Compound; Symmetry; Functional; Remark; Calculated energy band gap [eV]; experimental value
tetragonal ordered Mg0.25Zn0.75Te; #121; HSE06; -; 2.46; Mg0.25Zn0.75Te (alloy, F-43m): band gap = 2.4 eV (UV-vis-NIR transmittance)
monoclinic strontium zinc arsenide (Sr2Zn2As3); #12; HSE06; -; 0.68; -
monoclinic BiGe8Sb15Zn8; #5; HSEsol; -; 0.53; -
rock-salt CdTe; Fm-3m; r²SCAN+rVV10; -; 0.00; CdTe (F-43m): band gap = 1.45 eV (bulk)
orthorhombic samarium lutetium oxide (SmLuO3); #62; HSE06; 4f levels left out; 6.15; -
orthorhombic CaN6; #70; HSE06; -; 4.78; -
hexagonal O8SiSn6; #186; DD-RSH-CAM with spin-orbit coupling; -; 3.01; -
Ca4Al6O13; I-43m; an optimally tuned hybrid; -; 7.19; -
triclinic Ge7P10Sr; #1; DD-r²SCANH with spin-orbit coupling; -; 1.29; -
rhombohedral tin telluride (Sn2Te3); #166; rev-vdW-DF2; -; 0.00; -
thortveitite-type Ge2O7Sc2; -; HSE06; -; 6.36; -
monoclinic silver hafnium titanium oxide (AgHf8Ti15O48); #8; HSE06; -; 1.68; -